Formula, Space group, Case, experimental value, Functional, Remark, Result
aluminium nitride, P42/mnm, 3 GPa, "AlN (F-43m): smallest direct gap = 5.93 eV (film, spectroscopic ellipsometry)", HSE06, -, computed smallest valence-to-conduction band gap at the same k-point 5.322 eV
Y3ScAu4, P4/mmm, -, -, r2SCAN, -, density ρ 10.33 g/cc; mean nearest-neighbour (NN) spacing 3.035 Å; lattice constant a 3.532 Å; unit cell dimension c 14.17 Å; average distance from the Au site to its 14 nearest neighbors 3.266 Å
WNbCSn, P-6m2, -, -, HSE06, -, formation energy -0.1 eV atom⁻¹
LaAg, Cmcm, -, -, HSE06, without LO-TO splitting, highest phonon wavenumber at q = 0 (without LO–TO splitting) 115 1/cm
Ba4PoTe3, Pm-3m, +1.6% biaxial strain in the (001) plane, -, HSE06, -, computed bandgap 2.3 eV
ordered AuBr0.5I0.5, P-421m, 2 GPa, -, rVV10, without LO-TO splitting, highest phonon wavenumber at q = 0 (without LO–TO splitting) 222 1/cm
Ta2MoAlN2, P4/nmm, -, -, LDA, -, "near-Fermi-level density of states (DOS, window half-width ≈ 0.4 eV) 0.316 states/eV per atom"
AlB2-type MnB2, P6/mmm, "+1.5% uniaxial strain along [1-100], other dimensions held", "unstrained MnB2 (P6/mmm): band gap = 0 eV (a metal, no gap)", LDA, -, computed bandgap 0.0 eV